DFT results

monoclinic Si5C3Ge2(100) surface (space group C2, No. 5), 11.4 Å thin film | DFT (PBEsol) | EA 4.29 eV
hexagonal diamond Si | DFT (PBEsol) | average volume per atom 20.1 Å3/atom [experiment: Si (Fd-3m): volume = 20.02 Å³/atom (298 K, diffraction)]
lonsdaleite-type Sn(0001) surface, 15.2 Å slab, dangling bonds saturated with H | DFT (PBEsol) | vacuum work function 4.41 eV
3R-NbS2 (space group R3m, No. 160) | DFT (LDA) | density of states within about 0.4 eV of the Fermi energy 0.706 states/eV per atom
stannite SnZnCu2Se4, Ga_Sn defect, substituted fraction x = 1/4 | PET-OMat-S (machine-learned potential) | substitution energy E_sub -0.56 eV
ordered inverse spinel TiZn2O4, neutral Va_Ti defect, simulation box of 28 atoms | DFT (PBE) | average displacement of first-nearest-neighbor atoms away from the defect site 0.275 Å | largest host-atom relaxation distance 0.410 Å
trigonal Al5InAs6 (space group P-3m1, No. 164), Pb_Al defect (site 2 of 3), doped with 5% lead | RPBE | density of states within about 0.4 eV of the Fermi energy 0.274 states/eV per atom
monoclinic AlCu2ScO4(010) surface (space group C2/m, No. 12), 7.6 Å thin film | MACE-MPA-0+D3(BJ) (machine-learned potential) | surface energy γ 1.33 J m⁻²
rhombohedral ordered Cd0.5Zn0.5O(11-20) surface (space group R3m, No. 160), 5.1 Å thin film | DFT (PBE) | EA 4.61 eV
hexagonal BiMn(11-20) surface (space group P6_3/mmc, No. 194), 6.2 Å thin film | DFT (LDA) | net magnetization 1.73 μB per atom
rhombohedral ZrC (space group R3m, No. 160) | DFT (PBE) | formation energy per atom -0.53 eV atom⁻¹ [experiment: ZrC (Fm-3m): formation enthalpy = -47 kcal/mol (single crystal, 298.15 K)]
rhombohedral CrAlMo4N6 (space group R3, No. 146) | PET-OMat-S (machine-learned potential) | G_VRH 163.1 GPa | Hill-averaged Young's modulus 416.4 GPa | max. Γ phonon freq. (computed cell) 647.2 cm⁻¹ | Poisson's ratio (Voigt–Reuss–Hill average) 0.277 | longitudinal acoustic velocity (polycrystalline average) 8.184 km s⁻¹ | v_t (polycrystal) 4.548 km s⁻¹
InAlGa2P4 (space group Cm), (010) surface, 5.9 Å film | DFT (PBEsol) | EA 4.54 eV
trigonal Zn2CdMgO4 (space group P3m1, No. 156) | MACE-MPA-0 (machine-learned potential) | B_0 110 GPa
orthorhombic Ti2WHfO8 (space group Cmm2, No. 35), In_Ti defect (site 2 of 2), substituted fraction x = 1/4 | DFT (r2SCAN) | total spin moment m_s of the cell 0.986 Bohr magnetons | largest local spin magnetic moment μ_spin 0.229 Bohr magnetons
trigonal EuBaSi4 (space group P-3m1, No. 164), neutral C_i defect, simulation box of 24 atoms | DFT (r2SCAN) | density of states within about 0.4 eV of the Fermi energy 0.597 states/eV per atom | spin polarisation near the Fermi level 39.76 % | total spin moment m_s of the cell 27.31 Bohr magnetons | largest local spin magnetic moment μ_spin 6.732 Bohr magnetons
monoclinic Pd4Co3(100) surface (space group C2/m, No. 12), 5.2 Å thin film | DFT (LDA) | net magnetization 1.04 μB per atom
rhombohedral B2AsSb (space group R3m, No. 160), neutral Va_As defect, simulation box of 28 atoms | revPBE | total spin moment m_s of the cell 1 Bohr magnetons | largest local spin magnetic moment μ_spin 0.070 Bohr magnetons
AlB2-type ZrB2 (space group P6/mmm), (11-20) surface, 6.3 Å film | DFT (r2SCAN) (remark: doubtful: the k-mesh, or the interpolation on it, may be too coarse) | density of states within about 0.2 eV of the Fermi energy 0.332 states/eV per atom
cubic PrSrBaSbO6 (space group F-43m, No. 216) | revTPSS (remark: doubtful: the cells may be in different spin or electronic states, so their differences needn't come from the stated change) | density of states within about 0.4 eV of the Fermi energy 0.385 states/eV per atom | spin polarisation near the Fermi level 99.64 % | largest local spin magnetic moment μ_spin 1.822 Bohr magnetons
monoclinic ordered ZnS0.75Se0.25(010) surface (space group Cm, No. 8), 9.6 Å thin film | PBE0@PBE | calculated bandgap 4.33 eV
trigonal Sn3HfS7Se (space group P3m1, No. 156), neutral Va_S defect (site 3 of 7), 36-atom supercell, elemental reference states | PET-MAD-S 1.6+D3(BJ) (machine-learned potential) | defect formation energy 1.92 eV
1T-HfS2 (space group P-3m1, No. 164), isolated sheet, 4L | PBE+D3(BJ) | EA 5.24 eV
rhombohedral CrAsBr (space group R3m, No. 160), neutral C_i defect, simulation box of 24 atoms | DFT (PBEsol) (remark: doubtful) | largest local spin magnetic moment μ_spin 2.705 Bohr magnetons